Within HSE06, Heusler TiFe2Sn [Fm-3m] is found to have a computed E<sub>gap</sub> of 1.63 eV.
Within LDA, A15 V3Ir [Pm-3n] (+4.5% shear strain between [110] and [001]) is found to have a computed E<sub>gap</sub> of 0.00 eV. When unstrained V3Ir (A15, Pm-3n) is measured, the band gap is 0 eV (a metal, no gap).
Within HISS, 3R-tantalum diselenide [R3m] (under an applied pressure of 8 GPa) is found to have a computed E<sub>gap</sub> of 0.00 eV. In the lab, TaSe2 (R3m) at ambient pressure shows a band gap of 0 eV (a metal, no gap).
Within PBEsol+D3(BJ), GeClF<sub>3</sub> [Cmc2<sub>1</sub>] (under an applied pressure of 3 GPa) is found to have a computed E<sub>gap</sub> of 4.33 eV.
Ir<sub>7</sub>Ni [I4/mmm] (using the NiCu<sub>7</sub> cell parameters) was studied in HSE06, where its computed E<sub>gap</sub> equals 0.00 eV.
TiBa<sub>2</sub>GeO<sub>6</sub> [P4/mmm] was studied in GW (G0W0 from HSE06), where its computed E<sub>gap</sub> equals 4.21 eV.
Cd<sub>7</sub>Se<sub>6</sub>Te [R3m] was studied in HSE06, where its computed E<sub>gap</sub> equals 0.84 eV.
C<sub>4</sub>H<sub>7</sub>BrINS<sub>2</sub> [Cc] (under an applied pressure of 3 GPa) was studied in HSE06+D3(BJ), where its computed E<sub>gap</sub> equals 3.44 eV.
Within HSE06+D3(BJ), WTaSSe<sub>3</sub> [P-3m1] (under an applied pressure of 2 GPa) is found to have a computed E<sub>gap</sub> of 0.00 eV.
TiMnO4 [P21/c] was studied in r²SCAN (remark: doubtful), where its computed E<sub>gap</sub> equals 1.04 eV.
CrFrSe<sub>2</sub> [R-3m] was studied in DD-r2SCANH, where its computed E<sub>gap</sub> equals 1.57 eV.
AgLaCa [I4mm] (using the CaLaZn cell parameters) was studied in HSE06, where its computed E<sub>gap</sub> equals 0.00 eV.
Within GW (G0W0 from r2SCAN), HgAgSI [Pmma] ((001) in-plane biaxial strain of +0.8%) is found to have a computed E<sub>gap</sub> of 2.37 eV.
Within HSE06, Ge<sub>6</sub>SSe<sub>4</sub>Te [Cm] (under an applied pressure of 3 GPa) is found to have a computed E<sub>gap</sub> of 0.42 eV.
Al<sub>5</sub>Ru<sub>2</sub>Ti [P2/m] (using the TiNi<sub>2</sub>Al<sub>5</sub> cell parameters) was studied in r2SCAN+rVV10, where its computed E<sub>gap</sub> equals 0.00 eV.
Within PBE0, zinc silicon arsenide (ZnSiAs<sub>2</sub>) [Pna2<sub>1</sub>] is found to have a computed E<sub>gap</sub> of 2.45 eV. As measured, ZnSiAs2 (chalcopyrite, I-42d) has a band gap of 1.7 eV (298 K).
Within HSEsol, FeSbTe [P21/c] is found to have a computed E<sub>gap</sub> of 0.79 eV.
Within r²SCAN, InPd [Pnma] is found to have a computed E<sub>gap</sub> of 0.00 eV. In the lab, InPd (B2, Pm-3m) shows a band gap of 0 eV (a metal, no gap).
Within HSE06, TlCaO<sub>6</sub>I [P312] (using the BaTlO<sub>6</sub>I cell parameters) is found to have a computed E<sub>gap</sub> of 2.96 eV.
1T''-VTe2 [C2/m] was studied in HSE06, where its computed E<sub>gap</sub> equals 0.00 eV.
Within PBEsol+D3, C<sub>6</sub>H<sub>10</sub>Te<sub>6</sub> [C2] (under an applied pressure of 6 GPa) is found to have a computed E<sub>gap</sub> of 0.00 eV.
LaY2Sc3O9 [Cm] was studied in evGW@r2SCAN, where its computed E<sub>gap</sub> equals 5.78 eV.
Pd<sub>4</sub>Mo [I4/m] ((001) in-plane biaxial strain of +3%) was studied in WC, where its computed E<sub>gap</sub> equals 0.00 eV.
CuPd [R-3m] was studied in LDA, where its computed E<sub>gap</sub> equals 0.00 eV. Experimentally, CuPd (Pm-3m) has a band gap of 0 eV (metallic, no gap).
Ca2PtNiO6 [R-3] was studied in HSE06, where its computed E<sub>gap</sub> equals 1.07 eV.
spinel silicon nitride ((111) in-plane biaxial strain of -1.5%) was studied in PBEsol+D3(BJ), where its computed E<sub>gap</sub> equals 3.32 eV. Experiment gives unstrained Si3N4 (c (cubic), Fd-3m) a band gap of 4.8 eV.
MnHf<sub>2</sub>Te<sub>4</sub> [C2/m] was studied in HSE06, where its computed E<sub>gap</sub> equals 0.00 eV.
Within HSE06, Ga<sub>3</sub>AgPtPd<sub>3</sub>La<sub>2</sub> [Cm] ((001) in-plane biaxial strain of -2%) is found to have a computed E<sub>gap</sub> of 0.00 eV.
HfS2 [P63/mmc] was studied in HSE12, where its computed E<sub>gap</sub> equals 1.15 eV. In the lab, HfS2 (P-3m1) shows a band gap of 1.9 eV.
Cs2NaCoC6N6 [Fm-3m] (+3.6% biaxial strain in the (001) plane) was studied in DD-r2SCANH, where its computed E<sub>gap</sub> equals 9.72 eV.
Within PBEsol, hafnium oxide (HfO<sub>2</sub>) [P3<sub>1</sub>21] is found to have a computed E<sub>gap</sub> of 4.57 eV. As measured, HfO2 (phase not stated) has a band gap of 5.68 eV (approximate value).
SiO2 [I41/amd] was studied in HSE06@PBE, where its computed E<sub>gap</sub> equals 8.18 eV. In experiments on SiO2 (phase not stated), the band gap is 9.0 eV (indirect).